Calculated properties

[DFT-PBE] L12 ScPd3 (Pm-3m): density = 9.393 g/cm³, mean distance to the nearest neighbour = 2.834 Å, lattice constant a = 4.008 Å, mean distance from the Sc site to its 12 nearest neighbours = 2.834 Å; vs observed: a = 3.969 Å (diffraction)
[LAK] KPb2PF2 (P-6m2), at 2 GPa: calculated band gap = 0.72 eV